| formula | space group | case | functional | volume per atom [A^3/atom] | experiment |
|---|---|---|---|---|---|
| Mn1 Mo1 Ti1 | No. 74 | - | PET-OMat-S (machine-learned potential) | 14.8 | - |
| In1 O3 Sb1 | No. 62 | - | HSE06 | 13.4 | - |
| La2 S2 Te1 | No. 71 | - | PBEsol | 34.8 | - |
| α-Ta2C | P-3m1 | - | HSE06 | 13.7 | volume 13.77 Å³/atom (293 K, diffraction) |
| Mg1 Mo2 O4 | No. 227 | P = 6 GPa | HSE06 | 10.6 | - |
| CdTe (cadmium telluride) | No. 8 | - | WC | 34.4 | CdTe (F-43m): volume 34.01 Å³/atom (diffraction) |
| Mg1 O2 Zn1 | No. 160 | -3% uniaxial deformation along [112̄0] | r2SCAN | 11.7 | - |
| Pt1 Ti1 | No. 11 | - | r2SCAN | 15.5 | Pt1 Ti1 (Pm-3m): volume 16.26 Å³/atom (diffraction) |
| Br2 Nb1 S2 | No. 2 | - | rVV10 | 24.9 | - |
| Hg2SSe | I-42d | - | r2SCANh | 27.6 | - |
| Ga2 N1 P1 | No. 156 | - | HSE06 | 15.6 | - |
| LaTeF | P63/mmc | - | r2SCAN | 24.3 | - |
| Cd2 S1 Se3 Zn2 | No. 38 | - | PBEsol | 24.2 | - |
| Ge1 In2 Te1 | No. 122 | under biaxial strain of +0.8% in the (001) plane | SG4 | 32.3 | - |
| Ga2 In1 S1 Se1 Te1 | No. 8 | - | r2SCAN+rVV10+SOC | 27.6 | - |
| stannite-type Cu₂ZnGeTe₄ | - | +0.75% uniaxial deformation along [100] | PET-MAD-S 1.6 (machine-learned potential) | 27.3 | - |